DFT results

| crystal | symmetry | case | functional | remark | result | experiment |
|---|---|---|---|---|---|---|
| TaV$_2$ | No. 164 | - | PBEsol | - | resistivity–mean free path product in the basal plane 4.989 10⁻¹⁶ Ω m²; c-axis resistivity–mean free path product 4.342 10⁻¹⁶ Ω m² | - |
| rhombohedral graphite (carbon) | No. 166 | - | vdW-DF3-opt2 | - | volume per atom 8.7 Å3/atom | volume 8.74 Å³/atom (diffraction) |
| Mo$_2$S$_6$Sn | No. 164 | using the Hf$_2$SnS$_6$ cell parameters | r2SCAN+rVV10 | without LO-TO splitting | top zone-centre optical mode 356 cm^-1 | - |
| Sc2H2ClBr3 | P3m1 | - | HSE06+D3 | - | calculated min. direct gap 3.848 eV | - |